Calculated properties

Q: What does DFT-PBE give for F substituting for C (site 4 of 4) in Si2C3 (I-4m2) (1 in 30) (remark: doubtful)?
A: The substitutional energy is 1.21 eV.

When bulk O2Zr (P21/c) is measured, the band gap is 5.5 eV.
Q: What does DFT-PBE give for a (010)-oriented surface of baddeleyite (O2Zr) (film thickness 7.9 Å)?
A: The computed Eg is 2.05 eV.

In the lab, CSi (3C, F-43m) shows a smallest direct gap of 6.0 eV (298 K).
Q: What does PBE0@PBE give for CSi (P-6m2)?
A: The computed smallest direct gap is 3.320 eV.

Task: estimate the DFT-PBEsol result for a (11-20)-oriented surface of Co2NiSi6 (P-3m1) (film thickness 3.8 Å).
Answer: E_vac − EF 4.78 eV